{"compound": "ordered Mg₀.₅Zn₀.₅Te", "space_group": "P4̄m2", "method": "HSEsol", "computed widest gap near the Fermi level [eV]": 2.428, "computed gap between filled and empty levels [eV]": 2.428}
{"compound": "cesium indium iodide (CsInI₂)", "space_group": "P3̄m1", "system": "(101̄0) slab, t_film = 9.0 Å", "method": "PBEsol", "ionization energy [eV]": 5.2}
{"compound": "rhombohedral SbI₃", "space_group": "R3̄", "system": "ultrathin sheet, N = 2 layers", "method": "LDA", "electron affinity [eV]": 4.0}
{"compound": "cubic BaF2", "space_group": "Fm-3m", "system": "(111) surface, 7.2 Å film", "method": "HSE06", "ionization energy [eV]": 8.7}
{"compound": "PdPtF6", "space_group": "R-3", "system": "(11-20) surface, 7.9 Å film", "method": "r2SCAN", "remark": "doubtful: the gap is so narrow that the bands may be crossed or inverted", "computed smallest direct gap [eV]": 0.117}
{"compound": "α-Ta₅Si₃", "space_group": "I4/mcm", "method": "LDA", "density of states within about 0.4 eV of the Fermi level [states/eV per atom]": 0.378}
{"compound": "HfPtSSe₃", "space_group": "Pm", "system": "neutral Va_Hf defect, 24 atoms/cell", "method": "PBE+D3(BJ)", "remark": "doubtful: the moment doesn't fit the electron count, so bands are partly filled on this k-mesh", "net spin moment of the cell [μB]": 1.09, "largest spin moment on one atom [μB]": 0.217}
{"compound": "Hf₂ZrS₃Se₃", "system": "ultrathin sheet", "method": "r2SCAN", "electron affinity [eV]": 5.1}
{"compound": "C49 TiSi₂", "experiment": "band gap 0 eV (C49, metallic, no gap)", "method": "revPBE", "computed band gap [eV]": 0.0}
{"compound": "cubic SrTiO₃", "system": "neutral Va_Ti defect, 35 atoms/cell", "method": "PBEsol", "remark": "doubtful", "net spin moment of the cell [μB]": 3.998}
{"compound": "GeSc2Se2Te2", "space_group": "Imm2", "system": "(100) surface, 5.6 Å film", "method": "PBEsol", "ionization energy [eV]": 4.7}
{"compound": "TiCu intermetallic", "space_group": "P4/mmm", "experiment": "TiCu (P4/nmm): formation enthalpy -19.2 kJ/mol (powder, high-temperature calorimetry)", "method": "PET-MAD-S 1.6 (machine-learned potential)", "remark": "doubtful: it relaxed to a cell whose proportions differ from the given one's by over 8%", "formation energy [eV/atom]": -0.1}